Computed values

We ran r²SCAN+D3(BJ) on the (10-10) surface of Mo2Zn [P-3m1] (7.7 Å film) and found that its theoretical bandgap energy is 0.00 eV.

We ran PBEsol on K2W2O7 [P21/c] and found that its cell volume per atom is 14.6 Å^3/atom. As measured, it has a volume of 14.36 Å³/atom (diffraction).

When a V(In)⁰ center (site 1 of 4) in monoclinic In6N5As [Cm] (36-atom supercell, referenced to the pure elements) is calculated with HSE06 (remark: doubtful: it includes the strain energy of another functional's geometry), the ΔEf is 2.90 eV.

When a B(Co)⁰ center (4-fold site) in orthorhombic Co5B2Si [Fmmm] (32-atom supercell, referenced to the pure elements) is calculated with r2SCAN, the ΔEf is 1.40 eV.

When a neutral Ge vacancy in Mn4FeGe3 [P-31m] (32-atom cell) is calculated with HSE06, the D(E) averaged from about 0.4 eV below to about 0.4 eV above EF is 0.305 states/eV per atom, the degree of spin polarisation around EF is -23.45 %, the net spin magnetisation per cell is 67.98 Bohr magnetons and the largest local spin magnetic moment μ_spin is 4.073 Bohr magnetons.

We ran HSEsol on rhombohedral PtAgBi2O6 [R3] (remark: doubtful: the average over energy may be far from the value at the Fermi level itself, and can even change the other way) and found that its D(E) averaged from about 0.4 eV below to about 0.4 eV above EF is 0.232 states/eV per atom.

We ran r2SCAN on an orthorhombic SrInSn4(0 1 0) slab [Immm] (film 10.5 angstroms in thickness) and found that its work function is 4.02 eV.

We ran r²SCAN-L on a Li(Cd) center in tetragonal Mg2CdZn2O5 [I-4m2] (1 out of 5) (remark: doubtful: the moment doesn't fit the electron count, so bands are partly filled on this k-mesh) and found that its theoretical maximum gap around the Fermi energy is 1.712 eV and its theoretical energy separation between the highest filled and lowest empty states is 0.000 eV.